NbSr₃LiO₆ (#167) by DFT-PBEsol => ΔHf -2.8 eV per atom
MgBe₂P₂O₈ (#14) by DFT (r2SCAN) => atomic volume 10 Å³/atom
SnCs₄Se₄ (#218) by the study of doping limits (r2SCAN+rVV10, against HSE06's band edges) => n-type pinning energy below the CBM 0.01 eV
ZrThSb (#129) by DFT (r2SCAN) => atomic volume 27 Å³/atom
(001)-oriented Lu₈Ca₃SrO₁₆ surface (#26) by DFT (r2SCAN) => surface energy σ 1.3 J/m²
(0001)-oriented Pt₇Ni₂ surface (#162), slab: large by DFT (r2SCAN) => Ead of H using r²SCAN -0.23 eV, Ead of S using r²SCAN -0.98 eV, difference in adsorption energies (H minus S) at the r²SCAN level 0.75 eV
AlWO5 (C2/c) by r2SCAN+U => magnetic moment per atom 0.0 μB/atom
Y₂BaSiO₃N₂ (#69) by PBEsol ΔSCF, scaled to measurement => estimated E_abs (Ce³⁺, lowest 4f→5d) 2.22 eV
ZrCaSb₂ (#166) by DFT (r2SCAN) => mass per unit volume 5.50 g cm⁻³, ΔE vs. competing phases -38 meV atom⁻¹, crystal binding energy relative to isolated atoms 4.21 eV per atom, total density of states (TDOS) at EF 0.20 per eV per atom
Cd(NH₃)F₂·H₂O (#8) by r2SCAN+D4 => atomic volume 9 Å³/atom
Heusler SnTiPd₂ (#225) by DFT (r2SCAN) => atomic volume 17 Å³/atom
(11̄1)-oriented Hf₅BeBa₂₄O₃₆ surface (#2) by DFT (r2SCAN) => surface energy σ 0.6 J/m²
NaInGeSe4 (P21) by hybrid DFT (HSE06) => computed direct gap Eg^dir 2.46 eV, computed electronic band gap Eg with SOC included 2.42 eV
ReAs (#198), elements: metals by DFT (r2SCAN) => ΔE for the lowest-energy site swap of two unlike atoms 2.40 eV
In₂MgK₂Cs₂As₄ (#57) by r2SCAN+rVV10 => mass per unit volume 4.13 g cm⁻³, ΔE vs. competing phases 6 meV atom⁻¹, crystal binding energy relative to isolated atoms 2.74 eV per atom
TlLiO (#62) by DFT (r2SCAN) => magnetic moment per atom 0.0 μB/atom
Nb₁₅CrSr₈O₄₈ (#1) by DFT (r2SCAN) => atomic volume 13 Å³/atom
Ga₂Zn₄Ir₅Nb₅Mg₂Li₂ (#44) by DFT (r2SCAN) => mass per unit volume 10.57 g cm⁻³, ΔE vs. competing phases 49 meV atom⁻¹, crystal binding energy relative to isolated atoms 4.78 eV per atom
BiAu₂La₄ (#122), V_Bi⁰ center by r2SCAN+rVV10 => change in net spin moment caused by a single vacancy 0.00 μB
Al₃Au₂Ti₄ (#139) by DFT (r2SCAN) => shear modulus 60 GPa, elastic modulus (E) 155 GPa
AgInSi2As4 (I-4) by DFT (r2SCAN) => high-frequency dielectric constant ε∞ (r2SCAN) 13.55
Sb₂AsI₉Br₆Cl₁₈ (#2) by hybrid DFT (HSE06) => computed band gap Eg 1.3 eV
NaPt2Al (P4/mmm) by r2SCAN+rVV10 => atomic volume 16 Å³/atom
Sn₂Ir₅Nb (#65), non-spin-polarized by DFT (r2SCAN) => mass per unit volume 14.19 g cm⁻³, crystal binding energy relative to isolated atoms 6.31 eV per atom, total density of states (TDOS) at EF 0.623 per eV per atom